Computed values

PBEsol run on GaAl in Pnma finished: atomic volume = 17.7 A^3/atom
WC run on AlN in Fm-3m finished: atomic volume = 8.4 A^3/atom; vs measured: AlN (P63mc): volume 10.43 Å³/atom (diffraction)
PBE run on VTaN₂ in P6̄ finished: N(E) within ~0.4 eV of EF = 0.244 states/eV per atom
PBEsol run on cubic SrTiO3 in Pm-3m, +1.5% biaxial strain in the (111) plane, other dimensions held finished: energy difference ΔE with respect to the unstrained lattice = 6.688 meV per atom, average in-plane stress (tensile positive) = 6.228 GPa
r2SCAN run on LaAlO3 in Imma, at 3 GPa finished: computed band gap = 4.34 eV; vs measured: LaAlO3 (perovskite) at ambient pressure: band gap 5.6 eV (d-state bandgap)
GFN1-xTB (tight binding) run on MoNbS₂Se₂ in P6̄m2, -3% biaxial strain in the (0001) plane (remark: doubtful: it relaxed to a cell whose proportions differ from the given one's by over 8%) finished: computed band gap = 0.00 eV
rev-vdW-DF2 run on Pb3P2As4Cl4 in P3m1 finished: atomic volume = 26.7 A^3/atom
PBEsol run on Pb₂ZrTiO₆ (PZT 50/50) in P4mm, -2% biaxial strain in the (001) plane finished: atomic volume = 13.5 A^3/atom
LAK run on MnCr₃Si₄ in R3, +0.8% biaxial strain in the (0001) plane finished: N(E) within ~0.2 eV of EF = 0.513 states/eV per atom, spin polarization P close to the Fermi level = 20.04 %
PBEsol run on Ni₂CoFe in Pmm2, -2.4% biaxial strain in the (100) plane finished: atomic volume = 10.3 A^3/atom
PBEsol run on CoPd2Ni in Cm finished: ρ = 10.81 g/cm3, nearest-neighbor distance averaged over all atoms = 2.527 Å, unit-cell parameter a = 8.746 Å, length of lattice vector b = 2.645 Å, c lattice constant = 4.488 Å, conventional unit-cell parameter β = 102.0 degrees
PBE run on bcc Fe in Im-3m, +2% biaxial strain in the (001) plane finished: atomic volume = 11.6 A^3/atom; vs measured: unstrained Fe (Im-3m): volume 11.64 Å³/atom (10 K, diffraction)
WC run on In5AlP6 in Pm (remark: doubtful: it includes the strain energy of another functional's geometry) finished: formation enthalpy = -0.27 eV per atom
LDA run on CeYCo4Si4 in C2/m finished: computed band gap = 0.00 eV
PET-MAD-S 1.6 (machine-learned potential) run on wurtzite indium antimonide finished: frequency of the lowest Γ-point optical mode (negative values denote imaginary frequencies) = 34.63 1/cm
r2SCAN+D3(BJ) run on Al₂SeS in P6̄m2, P-6m2 order with 0% unlike pairs finished: formation enthalpy = -0.92 eV per atom
AM05 run on Zn₄MgO₅ in Cm, -2% biaxial strain in the (100) plane finished: me* = 0.19 mₑ
r2SCAN run on TiZr₃Si₄ in Pm, -1% uniaxial strain along [010] finished: N(E) within ~0.2 eV of EF = 0.265 states/eV per atom, energy difference ΔE with respect to the unstrained lattice = 1.146 meV per atom, σ (uniaxial, tension positive) = -2.074 GPa
MACE-MPA-0 (machine-learned potential) run on Sr2FeNiO6 in P4/mmm finished: elastic stiffness constant C44 = 78.46 GPa
LDA run on SbBN2 in P-3m1 (remark: doubtful) finished: me* = 0.66 mₑ
PBE run on B2 MnNi finished: N(E) within ~0.2 eV of EF = 0.771 states/eV per atom, average band velocity magnitude at EF = 3.198 10⁵ m/s, spin polarization P close to the Fermi level = -63.11 %, largest on-site spin moment = 3.441 Bohr magnetons
LDA run on Ga₂VTaBe₂ in P6̄m2 finished: N(E) within ~0.2 eV of EF = 0.615 states/eV per atom
PBE run on Pb4S2SeTe in R3m, -1% biaxial strain in the (0001) plane finished: atomic volume = 29.5 A^3/atom
PBE run on HfTa5Ti4Si6 in Amm2 finished: formation enthalpy = -0.68 eV per atom